At the r2SCAN+rVV10 level, orthorhombic Ba2Ir2AgRhB4 (C222, no. 21) shows a volume of 17.6 Å³ per atom.
According to rVV10, trigonal silver(I) iodide (P-3m1, no. 164) (remark: without LO-TO splitting) has a highest zone-center phonon frequency of 114 cm⁻¹. Measurements on AgI (P63mc) find a highest zone-centre phonon of 112 cm⁻¹ (nanostructure, Raman scattering).
At the HSE12s level, tetragonal ScNb2Mn3 (P4/mmm, no. 123) (external pressure of 8 GPa) shows a calculated band gap of 0.00 eV.
At the GFN1-xTB (tight binding) level, hexagonal titanium monoselenide (P-6m2, no. 187) shows a density of states within about 0.2 eV of the Fermi level of 3.737 states/eV per atom and a mean Fermi velocity of 0.488 10⁵ m/s.